DFT results

Formula; Space group; Case; measured; Theory; Remark; Result
laitakarite (Bi4Se3); -; +1.2% uniaxial deformation along [11-20]; unstrained Bi4Se3 (R-3m): volume = 30.08 Å³/atom (diffraction); PET-MAD-S 1.6+D3(BJ) (machine-learned potential); -; average volume per atom 30.8 Å^3/atom
HgCd3Se3Te; P3m1; on the lattice of HgZn3Se3Te; -; HISS; -; theoretical electronic band gap 0.95 eV
hexagonal Cs1 Fe1 I3; No. 194; without spin polarization; -; HISS; doubtful: it includes the strain energy of another functional's geometry; total energy with respect to the ferromagnetically initialised solution 1986 meV per Fe atom
K5PdAgO2; P4/mmm; -; -; GAM; -; average volume per atom 31.2 Å^3/atom
trigonal Mo2 S1 Se7 W2; No. 156; -; -; GFN1-xTB (tight binding); doubtful: it relaxed to a cell whose proportions differ from the given one's by over 8%; theoretical lowest direct band-gap energy E_dir 0.605 eV
trigonal Al2 Cu1 Ni3; No. 156; biaxially strained by -2.4% in the (11-20) plane; -; LDA; -; average volume per atom 11.1 Å^3/atom
monoclinic Se6 Sn2 V1; No. 12; -; -; HSE06+D3(BJ); -; maximum spin magnetic moment on a single atom 1.441 Bohr magnetons
HfAlNbN3; P-3m1; P-3m1 order with 33% unlike pairs; -; PBEsol+DMFT; -; "long-time d-shell moment in the paramagnet (maximum over sites) 0.169 Bohr magnetons; max. d-shell μ_inst 1.628 Bohr magnetons; quasiparticle mass enhancement 1.099"
rhombohedral Hg1 Pb1 S1 Te1; No. 160; pressure: 0.5 GPa; -; r2SCAN; -; electronic density of states near the Fermi level (within about 0.2 eV) 0.222 states/eV per atom
trigonal Pb2 S8 Ti1 V1; No. 164; lattice parameters set to TiVSn2S8 values; -; LDA; -; net spin moment 0.08 μ_B/atom
α-UH2O4; -; biaxially strained by +1% in the (100) plane; -; SevenNet-l3i5 (machine-learned potential); -; "energy difference ΔE with respect to the unstrained lattice 0.577 meV per atom; average of the two in-plane principal stresses (tension taken as positive) 0.807 GPa"
tetragonal Cu1 Pd9 Sn2; No. 123; -; -; MS2; doubtful: it includes the strain energy of another functional's geometry; E_form -0.37 eV atom⁻¹
tetragonal Ba2 Se4 Tc1; No. 139; biaxially strained by +1.2% in the (100) plane; -; PBEsol; -; average volume per atom 27.4 Å^3/atom
hexagonal Co3 Si1 U2; No. 194; biaxially strained by +1.2% in the (0001) plane; -; LDA; -; net spin moment 0.00 μ_B/atom
tetragonal Ni4 Pd3 Pt1; No. 139; -; -; SevenNet-l3i5 (machine-learned potential); -; bulk modulus B0 182 GPa
hexagonal Xe; No. 194; pressure: 6 GPa; Xe (Fm-3m) at ambient pressure: band gap = 9.28 eV (experimental value quoted from Haensel et al.); rev-vdW-DF2; -; theoretical electronic band gap 6.36 eV
Ti2Rh2Co2ZnAl; Fmm2; -; -; PBEsol; -; average volume per atom 12.9 Å^3/atom
rhombohedral O12 Sc6 W1; No. 148; pressure: 1.5 GPa; -; HSE06; -; theoretical lowest direct band-gap energy E_dir 4.351 eV
trigonal Al3 Ca3 Ge2 Nb1 O14; No. 150; lattice parameters set to Ca3Al3Si2NbO14 values; -; r2SCAN; -; "C33 259.3 GPa; C44 52.38 GPa; Poisson's ratio (Voigt–Reuss–Hill average) 0.336; vL (polycrystal) 6.811 km/s; transverse acoustic velocity vT in polycrystalline form 3.388 km/s; θD^el 495.8 K"
tetragonal Au1 Ni5 Pt4; No. 123; -; -; r2SCAN; doubtful; atomic orbital magnetic moment (most magnetic element) 0.046 Bohr magnetons
Sc2Te2ClBr; Cm; -; -; HSE06+D3; -; theoretical electronic band gap 2.46 eV
perfluoronaphthalene (C10F8); -; -; volume = 11.76 Å³/atom (100 K, diffraction); r2SCAN+D4; -; average volume per atom 12.0 Å^3/atom
cubic Eu1 Pd5; No. 216; -; -; HSE06; doubtful: it includes the strain energy of another functional's geometry; E_form -0.39 eV atom⁻¹
trigonal La1 Mg1 Ni2 Sn2; No. 164; -; -; HSE06; -; theoretical electronic band gap 0.00 eV